Q: What does PBE+D3(BJ) give for GeSiO₄ (P1, No. 1) (C2-ordered, unlike-pair fraction 25%)?
A: The volume is 16 Å³ per atom.

When Cu (Fm-3m) is measured, the volume is 11.81 Å³/atom (diffraction).
Task: estimate the DFT (PBEsol) result for hcp Cu (P6₃/mmc, No. 194).
Answer: volume 11 Å³ per atom

Q: What does SevenNet-0 (machine-learned potential) give for HfNb2N3 (Immm)?
A: The volume is 11 Å³ per atom.

Q: What does PET-OMat-S+D3(BJ) (machine-learned potential) give for LaLuAl2O6 (P-3m1) (at 9 GPa)?
A: The volume is 12 Å³ per atom.

Experiment gives Li2Te (Fm-3m) a volume of 22.93 Å³/atom (diffraction).
Task: estimate the DFT (PBE) result for antifluorite Li2Te (Fm-3m).
Answer: volume 23 Å³ per atom

Task: estimate the PET-MAD-S 1.6 (machine-learned potential) result for ScInN₂ (C2/m, No. 12) ((001) in-plane biaxial strain of -0.75%).
Answer: volume 12 Å³ per atom

Task: estimate the PBE+D3(BJ) result for HgAsSe₃ (C2/m, No. 12).
Answer: volume 26 Å³ per atom

Task: estimate the PW91 result for CdHg4S5 (R3m).
Answer: volume 26 Å³ per atom

Task: estimate the PET-OMat-S (machine-learned potential) result for Fe₃Ni₅Zn₂ (P4/mmm, No. 123) ((001) in-plane biaxial strain of +1.5%).
Answer: volume 12 Å³ per atom

In the lab, In (I4/mmm) shows a volume of 26.14 Å³/atom (diffraction).
Q: What does r2SCAN meta-GGA give for bcc In?
A: The volume is 27 Å³ per atom.

Q: What does PET-MAD-S 1.6 (machine-learned potential) give for Sc₃InN₄ (R3̄m, No. 166) (uniaxial [0001] strain of -4.5%)?
A: The volume is 11 Å³ per atom.

When unstrained CaHBO3 (P21/c) is measured, the volume is 10.61 Å³/atom (diffraction).
Q: What does MACE-MPA-0 (machine-learned potential) give for CaHBO3 (P21/c) (+1% biaxial strain in the (001) plane)?
A: The volume is 11 Å³ per atom.

Task: estimate the optB88-vdW result for CaZnSn₂ (P4/mmm, No. 123).
Answer: volume 25 Å³ per atom

In experiments on Sc3BSn (Pm-3m), the volume is 19.10 Å³/atom (diffraction).
Q: What does MACE-MPA-0 (machine-learned potential) give for Sc₃BSn (Pm3̄m, No. 221)?
A: The volume is 20 Å³ per atom.

Q: What does DFT (PBEsol) give for BeZn₃Se₄ (R3m, No. 160)?
A: The volume is 21 Å³ per atom.

When unstrained YIr2 (Fd-3m) is measured, the volume is 17.58 Å³/atom (diffraction).
Task: estimate the MACE-MPA-0 (machine-learned potential) result for C15 YIr₂ (Fd3̄m, No. 227) ((001) in-plane biaxial strain of -0.5%).
Answer: volume 18 Å³ per atom

Task: estimate the PET-OMAD-S (machine-learned potential) result for WMoO6 (P21).
Answer: volume 14 Å³ per atom

Task: estimate the DFT (PBEsol) result for LiWO₂ (R3̄m, No. 166).
Answer: volume 9 Å³ per atom

Task: estimate the DFT (PBE) result for Pd₂AuIn (Fm3̄m, No. 225).
Answer: volume 17 Å³ per atom

Measurements on ZrGeO4 (I41/a) find a volume of 10.41 Å³/atom (diffraction).
Q: What does DFT (PBEsol) give for ZrGeO4 (C2/m)?
A: The volume is 13 Å³ per atom.

Task: estimate the PET-OMAD-S (machine-learned potential) result for Ti₄W₃IrSi₈ (Pm, No. 6) (at 4 gigapascals).
Answer: volume 14 Å³ per atom

Task: estimate the r2SCAN meta-GGA result for BaCuO₂ (Cmcm, No. 63).
Answer: volume 16 Å³ per atom

Task: estimate the SevenNet-0 (machine-learned potential) result for Co₆PtMn (P4/mmm, No. 123).
Answer: volume 12 Å³ per atom

Experimentally, SiSe2 (Ibam) has a volume of 28.25 Å³/atom (diffraction).
Q: What does DFT (PBEsol) give for SiSe₂ (P3₁21, No. 152)?
A: The volume is 25 Å³ per atom.